DFT results

r2SCAN meta-GGA predicts that trigonal Pd$_{3}$Si$_{2}$ (palladium silicide) [No. 164] has a formation energy per atom of -0.46 eV/atom.

r2SCAN+SOC gives tetragonal ordered Nb$_{0.25}$Ta$_{0.75}$ [No. 131] a density of states N(E) averaged over approximately E$_{F}$ ± 0.2 eV of 0.924 states/eV per atom.

HSE06 hybrid DFT gives zinc-blende gallium antimonide (-1% isotropic strain within the (001) plane) an atomic volume of 28.5 A^3/atom.

DFT (PBEsol) predicts that rhombohedral zinc silicon arsenide [No. 160] (remark: metallic, and in good metals electrons carry most of the heat; the lattice part leaves out scattering by electrons, so may be too high) has a lowest optical phonon frequency at Γ (imaginary shown as negative) of 61.36 1/cm, an orientation-averaged phonon thermal conductivity at room temperature of 15.08 W/mK, a 300 K lattice thermal conductivity (LTC) transverse to the c axis of 16.52 W/mK, a κ$_{L}$ along the c axis at room temperature of 12.20 W/mK and an average lattice thermal conductivity of the isotopically pure crystal at room temperature of 15.39 W/mK. As measured, ZnSiAs2 (I-42d) has a thermal conductivity of 14 W/(m K) (300 K) and a thermal conductivity of 0.14 W/(cm K) (300 K).

HSE06 hybrid DFT gives cubic TaFeCoSi (tantalum iron cobalt silicide) [No. 216] an elastic stiffness constant C$_{44}$ of 133.3 GPa, a max. atomic spin moment m$_{s}$ of 1.388 μ_B, a Poisson's ratio (Hill) of 0.300, a longitudinal acoustic velocity (polycrystalline average) of 5.916 km s⁻¹, a transverse sound velocity v$_{t}$ of the polycrystalline aggregate of 3.164 km s⁻¹ and a θ$_{D}$ from elastic constants of 454.7 K.

HSE06 hybrid DFT predicts that MoZn2Ga [P4/mmm] has an elastic stiffness constant C$_{13}$ of 119.2 GPa, an elastic stiffness constant C$_{33}$ of 192.8 GPa, an elastic stiffness constant C$_{44}$ of 94.66 GPa and a Poisson's ratio (Hill) of 0.301.

DFT (PBEsol) predicts that tetragonal TiIrCoGe (titanium iridium cobalt germanide) [No. 119] has a lowest optical phonon frequency at Γ (imaginary shown as negative) of 117.9 1/cm.

EAM (force field) gives NiAl7 [C2/m] a B$_{0}$ of 89 GPa.

DFT (PBEsol) gives hexagonal LaSiAl [No. 194] a formation energy per atom of -0.68 eV/atom.

DFT-LDA gives tetragonal intermetallic LaCo$_{2}$Ag [No. 123] a density of states N(E) averaged over approximately E$_{F}$ ± 0.2 eV of 1.279 states/eV per atom, a mean Fermi velocity ⟨v$_{F}$⟩ of 2.067 10⁵ m/s, a DOS spin polarization near E$_{F}$ of -77.53 % and a max. atomic spin moment m$_{s}$ of 0.666 μ_B.

PET-OMat-S (machine-learned potential) predicts that Bi3Tl3Se2STe3 [Cm] has a lowest optical phonon frequency at Γ (imaginary shown as negative) of 28.21 1/cm.

vdW-DF2 predicts that GeSc2SeTe3 [R3m] (remark: without LO-TO splitting) has a highest optical phonon frequency at Γ of 233 1/cm.

r2SCAN meta-GGA predicts that tetragonal K$_{6}$S$_{2}$Se [No. 139] (remark: doubtful) has a hole effective mass m$_{h}$* harmonically averaged over directions of 7.986 mₑ.

B1WC gives orthorhombic InAl$_{2}$GaP$_{4}$ (indium aluminum gallium phosphide) [No. 25] a calculated bandgap of 2.24 eV.

DFT-LDA gives monoclinic Sb$_{2}$Te$_{2}$O$_{7}$ [No. 12] an atomic volume of 14.7 A^3/atom.

HSE12s gives orthorhombic intermetallic LiInMn$_{2}$Sn$_{2}$ [No. 74] a density of states N(E) averaged over approximately E$_{F}$ ± 0.4 eV of 0.302 states/eV per atom and a max. atomic spin moment m$_{s}$ of 4.623 μ_B.

WC gives trigonal intermetallic SrYAu$_{2}$Cu$_{2}$ [No. 164] (remark: doubtful: it includes the strain energy of another functional's geometry) a formation energy per atom of -0.52 eV/atom.

r2SCAN meta-GGA gives orthorhombic B$_{2}$NAs [No. 31] a formation energy per atom of 0.01 eV/atom.

r2SCAN meta-GGA predicts that hexagonal MoAlB$_{4}$ (molybdenum aluminum boride) [No. 191] (uniaxial strain ε = -2.4% along [1$\bar{1}$00]) has a lowest optical phonon frequency at Γ (imaginary shown as negative) of 135.0 1/cm.

DFT (PBEsol) gives tetragonal intermetallic PdNi$_{2}$Al [No. 123] (P = 5 GPa) an atomic volume of 11.8 A^3/atom.

HISS predicts that tetragonal intermetallic Y$_{3}$Co$_{2}$Ni [No. 123] has a calculated bandgap of 0.00 eV.

r2SCAN+SOC gives monoclinic intermetallic Ca$_{2}$AuIn$_{3}$ [No. 8] a density of states N(E) averaged over approximately E$_{F}$ ± 0.2 eV of 0.355 states/eV per atom.

HSE06 hybrid DFT gives tetragonal Rb$_{2}$GeF$_{4}$Br$_{2}$ [No. 139] (+0.75% isotropic strain within the (100) plane) a calculated bandgap of 5.30 eV.

r2SCAN+D3(BJ) predicts that orthorhombic ZrHgCu$_{2}$Se$_{2}$Te$_{2}$ [No. 42] (-1% isotropic strain within the (100) plane) has a strain-induced change in total energy of 1.348 meV per atom and a mean in-plane stress (negative in compression) of -0.802 GPa.